Task: estimate the DFT-PBE result for corundum-type Ti2O3 in R-3c (+1% biaxial strain in the (10-10) plane).
Answer: lattice constant c 14.16 Å, density 4.477 g/cm³, mean distance to the nearest neighbour 2.027 Å, shortest distance from O to its first shell of neighbours 2.026 Å, longest distance from O to its first shell of neighbours 2.090 Å and strain normal to the (10-10) plane -0.916 %
Experiment gives unstrained Ti2O3 (corundum type, R-3c) a = 5.148, c = 13.63 Å. Experiment gives unstrained Ti2O3 (hexagonal, R-3c) a density of 4.6 g/cm³ (theoretical density).

Task: estimate the DFT-PBEsol result for ordered Hf₀.₇₅Zr₀.₂₅O₂ in P-4m2, No. 115 (+1.6% isotropic strain within the (100) plane).
Answer: lattice constant c 10.47 Å, density 9.355 g/cm³, mean distance to the nearest neighbour 2.065 Å, shortest distance from Zr to its first shell of neighbours 2.056 Å, longest distance from Zr to its first shell of neighbours 2.084 Å and strain normal to the (100) plane -1.224 %

Task: estimate the DFT-PBE result for NaMo₃Se₃ in P6₃/m, No. 176 (-1.5% isotropic strain within the (11-20) plane).
Answer: lattice constant c 4.442 Å, density 6.064 g/cm³, mean distance to the nearest neighbour 2.728 Å, shortest distance from Na to its first shell of neighbours 3.242 Å, longest distance from Na to its first shell of neighbours 3.695 Å and strain normal to the (11-20) plane 1.551 %
Measurements on unstrained NaMo3Se3 (Tl2Mo6Se6 type, P63/m) find a = 8.655, c = 4.485 Å (single crystal, X-ray diffraction).

Task: estimate the DFT-PBEsol result for ordered Cd₀.₅Zn₀.₅Te in P-4m2, No. 115 (-1.5% uniaxial deformation along [100]).
Answer: lattice constant c 6.377 Å, density 5.840 g/cm³, mean distance to the nearest neighbour 2.678 Å, shortest distance from Cd to its first shell of neighbours 2.790 Å, longest distance from Cd to its first shell of neighbours 2.793 Å and mean transverse strain 0.464 %

Task: estimate the DFT-PBEsol result for Hf₂ZrTiN₄ in R3m, No. 160 (+1.5% uniaxial deformation along [11-20]).
Answer: lattice constant c 30.58 Å, density 10.36 g/cm³, mean distance to the nearest neighbour 2.199 Å, shortest distance from Zr to its first shell of neighbours 2.245 Å, longest distance from Zr to its first shell of neighbours 2.289 Å and mean transverse strain -0.403 %

Task: estimate the DFT-PBE result for TiCoNiSi₆ in I4mm, No. 107 (+3% uniaxial deformation along [100]).
Answer: lattice constant c 18.91 Å, density 4.263 g/cm³, mean distance to the nearest neighbour 2.359 Å, shortest distance from Co to its first shell of neighbours 2.273 Å, longest distance from Co to its first shell of neighbours 2.361 Å and mean transverse strain -0.817 %

Task: estimate the DFT-PBEsol result for Mg₂InAl₃O₈ in R-3m, No. 166 (-4.5% isotropic strain within the (10-10) plane).
Answer: lattice constant c 14.17 Å, density 4.511 g/cm³, mean distance to the nearest neighbour 1.906 Å, shortest distance from O to its first shell of neighbours 1.867 Å, longest distance from O to its first shell of neighbours 2.103 Å and strain normal to the (10-10) plane 3.865 %

Q: What does DFT-PBEsol give for magnesium oxide (MgO) in P6₃/mmc, No. 194 (remark: doubtful)?
A: The lattice constant c is 7.689 Å.

Q: What does r2SCAN+rVV10 give for ScBN₂ in P-6m2, No. 187 (remark: doubtful: two programs disagree under rev-vdW-DF2)?
A: The lattice constant c is 6.704 Å.

Task: estimate the DFT-PBEsol result for Pb₃Si in P3m1, No. 156 (remark: doubtful).
Answer: lattice constant c 7.861 Å

Q: What does DFT-PBEsol give for ordered Sn₀.₅Ge₁.₅Pb in I-4m2, No. 119 (+4.5% uniaxial deformation along [100])?
A: The lattice constant c is 18.35 Å, the density is 6.679 g/cm³, the mean distance to the nearest neighbour is 2.709 Å, the shortest distance from Ge to its first shell of neighbours is 2.675 Å, the longest distance from Ge to its first shell of neighbours is 2.759 Å and the mean transverse strain is -1.268 %.

Task: estimate the PBE+D3(BJ) result for TaWS₄ in P-6m2, No. 187 (+1.6% uniaxial deformation along [11-20]).
Answer: lattice constant c 12.01 Å, density 7.470 g/cm³, mean distance to the nearest neighbour 2.432 Å, shortest distance from W to its first shell of neighbours 2.417 Å, longest distance from W to its first shell of neighbours 2.431 Å and mean transverse strain -0.295 %

Task: estimate the DFT-PBEsol result for Ba3ZrTi2O9 in P4mm (+2% uniaxial strain along [100]).
Answer: lattice constant c 12.09 Å, density 6.085 g/cm³, mean distance to the nearest neighbour 2.155 Å, shortest distance from O to its first shell of neighbours 1.887 Å, longest distance from O to its first shell of neighbours 2.083 Å and mean transverse strain -0.553 %

Q: What does DFT-PBEsol give for CuInPCl in I2₁2₁2₁, No. 24 (+2% isotropic strain within the (001) plane) (remark: doubtful)?
A: The lattice constant c is 10.40 Å and the strain normal to the (001) plane is -3.104 %.

Q: What does DFT (LDA) give for silver aluminum telluride (AgAlTe₂) in I-42d, No. 122 (+3% uniaxial deformation along [100])?
A: The lattice constant c is 11.88 Å, the density is 5.558 g/cm³, the mean distance to the nearest neighbour is 2.641 Å, the shortest distance from Ag to its first shell of neighbours is 2.720 Å, the longest distance from Ag to its first shell of neighbours is 2.721 Å and the mean transverse strain is -1.178 %.
Measurements on unstrained AgAlTe2 (I-42d) find c = 11.85 Å.

Q: What does DFT-PBE give for ordered In₁.₅Al₀.₅O₃ in R3, No. 146 (-1.2% isotropic strain within the (10-10) plane)?
A: The lattice constant c is 14.09 Å, the density is 6.577 g/cm³, the mean distance to the nearest neighbour is 2.004 Å, the shortest distance from O to its first shell of neighbours is 1.913 Å, the longest distance from O to its first shell of neighbours is 2.319 Å and the strain normal to the (10-10) plane is 1.006 %.

Q: What does DFT-PBE give for ordered Ga₀.₆Al₀.₄N in I-4m2, No. 119 (+1% uniaxial deformation along [100])?
A: The lattice constant c is 22.28 Å, the density is 4.863 g/cm³, the mean distance to the nearest neighbour is 1.940 Å, the shortest distance from Al to its first shell of neighbours is 1.912 Å, the longest distance from Al to its first shell of neighbours is 1.925 Å and the mean transverse strain is -0.266 %.

Q: What does PBE+D3(BJ) give for tantalum ditelluride (TaTe₂) in R-3m, No. 166 (+3% uniaxial deformation along [11-20])?
A: The lattice constant c is 20.45 Å, the density is 9.155 g/cm³, the mean distance to the nearest neighbour is 2.787 Å, the shortest distance from Te to its first shell of neighbours is 2.787 Å, the longest distance from Te to its first shell of neighbours is 2.800 Å and the mean transverse strain is -0.500 %.
When unstrained TaTe2 (rhombohedral, R-3m) is measured, the density is 9.4 g/cm³.

Task: estimate the DFT-r2SCAN result for Al₃As₂Sb in P3m1, No. 156 (+0.5% isotropic strain within the (10-10) plane).
Answer: lattice constant c 10.19 Å, density 3.878 g/cm³, mean distance to the nearest neighbour 2.498 Å, shortest distance from Al to its first shell of neighbours 2.469 Å, longest distance from Al to its first shell of neighbours 2.669 Å and strain normal to the (10-10) plane -0.309 %

Q: What does DFT-PBE give for WC-type molybdenum phosphide (-2% isotropic strain within the (10-10) plane)?
A: The lattice constant c is 3.131 Å, the density is 7.422 g/cm³, the mean distance to the nearest neighbour is 2.433 Å, the shortest distance from Mo to its first shell of neighbours is 2.433 Å, the longest distance from Mo to its first shell of neighbours is 2.448 Å and the strain normal to the (10-10) plane is 1.714 %.
In experiments on unstrained MoP (P-6m2), the density is 7.34 g/cm³. In experiments on unstrained MoP (WC type, P-6m2), a = 3.23, c = 3.2 Å.

Task: estimate the DFT-PBEsol result for Al₃AsSb₂ in P3m1, No. 156 (-3% isotropic strain within the (10-10) plane).
Answer: lattice constant c 10.10 Å, density 4.234 g/cm³, mean distance to the nearest neighbour 2.528 Å, shortest distance from Sb to its first shell of neighbours 2.598 Å, longest distance from Sb to its first shell of neighbours 2.619 Å and strain normal to the (10-10) plane 2.254 %

Task: estimate the DFT-PBE result for RhCo4Ag in P-6 (+4.5% biaxial strain in the (10-10) plane).
Answer: lattice constant c 4.376 Å, density 9.181 g/cm³, mean distance to the nearest neighbour 2.504 Å, shortest distance from Rh to its first shell of neighbours 2.521 Å, longest distance from Rh to its first shell of neighbours 2.748 Å and strain normal to the (10-10) plane -3.203 %

Q: What does DFT-PBE give for ordered Cs₀.₅Rb₀.₅Cl₄ in Pc, No. 7 (remark: doubtful)?
A: The lattice constant c is 10.33 Å.

Q: What does DFT-PBEsol give for Sn₂GeTe₃ in P-3m1, No. 164 (-0.8% isotropic strain within the (10-10) plane)?
A: The lattice constant c is 10.58 Å, the density is 6.668 g/cm³, the mean distance to the nearest neighbour is 3.038 Å, the shortest distance from Te to its first shell of neighbours is 2.967 Å, the longest distance from Te to its first shell of neighbours is 3.118 Å and the strain normal to the (10-10) plane is 0.643 %.